First-principles data

* trigonal AlAs₄In₂Sb (space group P3m1): GGA-PBEsol crystallographic density Dx 5.107 g/cc, nearest-neighbor distance averaged over all atoms 2.608 Å, a 4.493 Å, c-axis lattice parameter 12.61 Å, average distance from the Sb site to its 4 nearest neighbors 2.608 Å
* MgZnSiO4 (space group Imma), +0.8% biaxial strain in the (001) plane: GGA-PBEsol elastic strain energy 0.693 meV per atom, mean in-plane stress (negative in compression) 1.612 GPa
* Sr2ZnTeO6 (space group C2/m): GGA-PBEsol formation energy per atom -2.1 eV atom⁻¹
* monoclinic CrF₂ (space group P2₁/c), (100)-plane biaxial strain: +2.4%: r2SCAN+rVV10 net magnetic moment μ 1.3 μ_B/atom
* monoclinic K₆O₇Si₂ (space group P2₁/c), at a pressure of 8 GPa: PBE0@PBE computed band gap 6.9 eV
* rhombohedral Al₄Bi₃GaO₁₂ (space group R3): SevenNet-l3i5 (machine-learned potential) cell volume per atom 11 Å³ per atom
* monoclinic ordered Sn₀.₂₅Si₀.₂₅Ge₀.₅ (space group Pm), ordering with Pm symmetry, 44% of pairs unlike: GGA-PBE average DOS within approximately ±0.4 eV of the Fermi level 0.074 states/eV per atom, energy measured from that of the Pm ordering with an unlike-pair fraction of 56% 16.02 meV per atom
* face-centered cubic Ti: GGA-PBEsol average DOS within approximately ±0.2 eV of the Fermi level 1.641 states/eV per atom, ⟨vF⟩ 3.569 10⁵ m/s, G_Hill 37.40 GPa, VRH-averaged elastic modulus E 101.4 GPa, stiffness matrix element C11 141.4 GPa, stiffness matrix element C12 104.5 GPa; vs expt.: Ti (P63/mmc): Young's modulus = 110 GPa (annealed); Ti (phase not stated): shear modulus = 44 GPa (listed as C44 of isotropic polycrystal)
* monoclinic GeHfO₈Si₂ (space group Cm): SevenNet-0 (machine-learned potential) lowest ω_opt(Γ) (< 0 if imaginary) -45.33 1/cm
* Nb5MoC3N3 (space group P3m1), +0.75% biaxial strain in the (0001) plane: SevenNet-l3i5 (machine-learned potential) elastic strain energy 1.654 meV per atom, mean in-plane stress (negative in compression) 3.231 GPa
* orthorhombic AsGa₂InP₂ (space group Imm2): GGA-PBEsol cell volume per atom 23 Å³ per atom
* BAl3Sb2As2 (space group Amm2): r2SCAN+D3(BJ) G_Hill 44.74 GPa, VRH-averaged elastic modulus E 111.5 GPa, Poisson's ratio (Voigt–Reuss–Hill average) 0.246, empirical-model Hv 6.755 GPa, longitudinal wave velocity of the polycrystalline aggregate 5.518 km/s
* tetragonal K₂O₆WZr (space group P4/mmm), at a pressure of 9 GPa: r²SCAN cell volume per atom 13 Å³ per atom
* Sc4In3N7 (space group R3m): GGA-PBE CBM effective mass 0.53 m₀
* rocksalt NZr, (001)-plane biaxial strain: +1.5%: r²SCAN cell volume per atom 12 Å³ per atom; vs expt.: unstrained NZr (Fm-3m): volume = 11.99 Å³/atom (diffraction)
* rhombohedral ordered GaTe₀.₂₅Se₀.₅S₀.₂₅ (space group R3m): DFT-LDA CBM effective mass 0.11 m₀